With PET-OMat-S (machine-learned potential), we obtain for SnS$_3$ in P4/mmm (remark: without LO-TO splitting) a highest phonon wavenumber at q = 0 (without LO–TO splitting) of 251 1/cm.

With PET-MAD-S 1.6+D3(BJ) (machine-learned potential), we obtain for Ga$_7$As$_6$Sb in I$\bar{4}$m2 an average volume per atom of 23.3 A^3/atom.

Calculations on TiPdTe$_4$ in P$\bar{3}$m1 with r²SCAN yield a phonon-limited basal-plane resistivity at room temperature of 73.37 μΩ·cm, an e-ph resistivity at room temperature (I ∥ c) of 114.3 μΩ·cm, an electron-phonon coupling constant λ of 0.328 and a conduction-electron mean free path at room temperature of 6.457 nm.

Calculations on Ga$_2$Al$_3$As$_4$N in R3m with r²SCAN yield an average volume per atom of 20.1 A^3/atom.

Calculations on ScPO$_4$ in P2$_1$/c with GGA-PBEsol yield a frequency of the lowest Γ-point optical mode (negative values denote imaginary frequencies) of -49.64 1/cm, an average ε$_∞$ of 4.645 and a directionally averaged long-wavelength refractive index of 2.155.

Calculations on Na2BiSbSe4 in P2/m with r²SCAN yield a frequency of the lowest Γ-point optical mode (negative values denote imaginary frequencies) of 17.05 1/cm.

Calculations on elpasolite K$_2$LiAlH$_6$ (at 4.5 GPa) with LDA yield an average volume per atom of 9.8 A^3/atom.

With MS0, we obtain for ScRh$_2$NiB in P4/mmm an average volume per atom of 12.9 A^3/atom.

Calculations on LaB$_2$C$_2$ in P4/mbm with GGA-PBEsol yield a ρ(300 K) of 13.9 μΩ·cm.

Calculations on HfPdGa in P$\bar{6}$m2 with MS2 (remark: doubtful: the cell isn't fully relaxed) yield an electronic density of states near the Fermi level (within about 0.2 eV) of 0.882 states/eV per atom and an average Fermi velocity of 3.308 10⁵ m/s.

With r2SCANh, we obtain for Al$_3$P$_2$Sb in P$\bar{4}$m2 a calculated energy band gap of 1.39 eV.

With PBEsol+D3(BJ), we obtain for MgGa$_2$Se$_4$ in P$\bar{4}$2m a frequency of the lowest Γ-point optical mode (negative values denote imaginary frequencies) of 70.73 1/cm.

Calculations on WRh$_6$Sn in P4/mmm with GGA-PBEsol yield a formation energy from the elements of -0.33 eV atom⁻¹.

Calculations on AgAlSTe in I2$_1$2$_1$2$_1$ with GW (G₀W₀@PBEsol) yield a calculated E$_g$ (direct) of 1.996 eV.

Calculations on V4Mo in R-3m (at 8 GPa) with TM yield a calculated energy band gap of 0.00 eV.

Calculations on HfFe5 in F-43m (at 5 GPa) with HSE06 yield a net spin moment of 2.04 μ_B/atom.

Calculations on BaCuGaSn$_2$ in I4mm (on the lattice of BaPtGaSn2) with r²SCAN yield an electronic density of states near the Fermi level (within about 0.2 eV) of 0.332 states/eV per atom, a direction-averaged ω$_p$ of 5.292 eV, a bare in-plane plasma frequency ω$_p$,ab of 5.932 eV, a Drude plasma energy ħω_p along the c axis of 3.695 eV, a (ρλ)_avg over directions of 16.37 10⁻¹⁶ Ω m² and a ρλ figure of merit for basal-plane transport of 13.47 10⁻¹⁶ Ω m².

Calculations on Ba$_2$AlNbO$_6$ in Fm$\bar{3}$m (-1.2% uniaxial strain along [111]) with GGA-PBEsol (remark: without LO-TO splitting) yield a highest phonon wavenumber at q = 0 (without LO–TO splitting) of 767 1/cm.

With HSE06, we obtain for La$_3$Ge in Pm$\bar{3}$m (on the lattice of La3Sn) (remark: doubtful) an average Fermi velocity of 4.006 10⁵ m/s.

With rigid-ion Morse (force field), we obtain for TiSiO$_4$ in F$\bar{4}$3m a modulus of rigidity (Hill average) of 34.39 GPa, a Hill-averaged Young's modulus of 93.33 GPa, an elastic modulus C$_{11}$ of 132.7 GPa, an elastic modulus C$_{12}$ of 96.49 GPa, an elastic modulus C$_{44}$ of 52.79 GPa and a Hill-averaged Poisson ratio of 0.357.

Calculations on CaFeOSe in P2$_1$ with BLYP+U yield a maximum local spin moment of 3.639 μ_B. When CaFeOSe (Cmc21) is measured, the ordered moment is 3.52 μB (for Fe, 5 K, powder neutron diffraction).

With optB86b-vdW, we obtain for Na$_2$TeBr$_4$I$_2$ in C2/m an average electron effective mass of 0.76 m_0.

With LDA, we obtain for Cs$_3$F$_2$Br in P$\bar{3}$m1 a calculated energy band gap of 3.80 eV.

With GGA-PBEsol, we obtain for BaSrSi$_4$ in F$\bar{4}$3m a formation energy from the elements of -0.28 eV atom⁻¹.